Computed values

When unstrained Mg3Sb2 (P-3m1) is measured, the volume is 26.18 Å³/atom (diffraction). According to DFT-PBE, Mg₃Sb₂ (P3̄m1) ((0001) biaxial strain, ε = +3%) has an atomic volume of 28.1 A^3/atom. At the PET-OMAD-S (machine-learned potential) level, LaAlGe (I41md) (+3.6% biaxial strain in the (001) plane) shows an elastic strain energy of 19.85 meV/atom and a mean in-plane normal stress in the tension-positive convention of 3.649 GPa. According to DFT (LDA), ZrTaC₂ (R3̄m) has an atomic volume of 11.5 A^3/atom. At the HSE06@PBE level, PbSb₂O₆ (P3̄1m) shows a theoretical minimum direct band gap of 3.479 eV.